DFT results

[r²SCAN] SrLuZn2Si2 (space group P-3m1, #164), constrained to the SrLaZn2Si2 lattice: ρλ along the c-axis = 119.1 10⁻¹⁶ Ω m²
[HSE06] CsRbH2S2 (space group Pm): shortest center-to-vertex distance in the H coordination polyhedron = 1.343 angstrom, largest H–ligand distance in the first coordination shell = 1.343 angstrom
[LDA] K2Li2SeTe (space group P4mm), -2.4% uniaxial strain along [110]: lowest zone-centre optic mode frequency (negative when imaginary) = 80.77 cm-1, ⟨ε_∞⟩ = 4.485, long-wavelength index of refraction (isotropic average) = 2.118
[PBEsol] KTiF2Br2 (space group P4/mmm, #123): total magnetic moment per atom = 0.17 Bohr magnetons per atom
[HSE06] LaPtSi (space group I4_1md, #109): lowest zone-centre optic mode frequency (negative when imaginary) = 65.18 cm-1
[PBEsol] TiV2SiC4 (space group P3m1, #156) (remark: doubtful; without LO-TO splitting): highest Γ-point phonon frequency = 720 cm-1
[PET-OMAD-S (machine-learned potential)] CuGeAs2 (space group I-42d, #122): formation energy from the elements = 0.04 eV/atom
[PBEsol+D3(BJ)] Bi2Se2Te (space group R3m, #160): relative energy E_rel (reference: R-3m structure) = -39.12 meV atom⁻¹
[PET-OMat-S (machine-learned potential)] TiCo3Al2 (space group P4/mmm, #123): Hill shear modulus = 74.24 GPa, VRH Young's modulus = 194.3 GPa, C11 = 218.1 GPa, C12 = 148.8 GPa, C13 = 136.5 GPa, C33 = 241.7 GPa
[LDA] SrCuTeF (space group P4/nmm, #129), uniaxial [100] strain of +2.4%: cell volume per atom = 19.3 A^3/atom
[DD-PBE0+SOC] ScAuS2 (space group R3m, #160): computed smallest valence-to-conduction band gap at the same k-point = 1.925 eV
[PBEsol] RbMg4As3 (space group P4/mmm, #123): CBM effective mass = 0.36 m₀
[PBEsol] ScAu5 (space group P-62m): ρλ along the c-axis = 9.451 10⁻¹⁶ Ω m², Poisson's ratio (Hill) = 0.385, longitudinal sound velocity v_l (polycrystalline) = 3.528 km/s, polycrystalline shear wave velocity = 1.527 km/s, elastic Debye temperature θ_D = 198.4 K
[DD-PBE0] Ag3PO4 (space group P-3m1), +0.5% uniaxial strain along [11-20]: computed E_gap = 2.37 eV
[BEEF-vdW] MgO (space group Fm-3m), +2.4% biaxial strain in the (110) plane: strain-induced change in total energy = 11.54 meV atom⁻¹, ⟨σ_∥⟩ (tension positive) = 7.996 GPa
[LDA] CaSi2 (space group P4_332, #212): cell volume per atom = 20.4 A^3/atom; vs observed: CaSi2 (P-3m1): volume 22.25 Å³/atom (diffraction)
[AK13] CaGa2S2Te2 (space group C2, #5): ⟨ε_∞⟩ = 5.144, long-wavelength index of refraction (isotropic average) = 2.268
[rev-vdW-DF2] trigonal Se (space group P3_121, #152), shear strain of +3.38% between the [0001] and [1-100] directions (remark: doubtful: two programs disagree under rev-vdW-DF2): computed smallest valence-to-conduction band gap at the same k-point = 0.635 eV; vs observed: unstrained Se (P3221): smallest direct gap 1.95 eV (at an unstated temperature)
[rVV10] ordered GeS0.5Se1.5 (space group Cm, #8): lowest zone-centre optic mode frequency (negative when imaginary) = 59.49 cm-1
[AM05] HfRe (space group Pm-3m), on the lattice of TiRe: computed E_gap = 0.00 eV
[PET-MAD-S 1.6 (machine-learned potential)] Mg3Cu3Ge (space group R-3m): formation energy from the elements = 0.01 eV/atom
[PET-MAD-S 1.6 (machine-learned potential)] Cs2K2ZnP2 (space group R-3m, #166), biaxially strained by +1.5% in the (11-20) plane, cell otherwise fixed: strain-induced change in total energy = 2.040 meV atom⁻¹, ⟨σ_∥⟩ (tension positive) = 0.541 GPa
[PBEsol] Ga2S2Se (space group Cc, #9): lowest zone-centre optic mode frequency (negative when imaginary) = 59.82 cm-1, ⟨ε_∞⟩ = 6.731, long-wavelength index of refraction (isotropic average) = 2.595
[SevenNet-0 (machine-learned potential)] Ti6N2O (space group P-31m, #162): formation energy from the elements = -1.49 eV/atom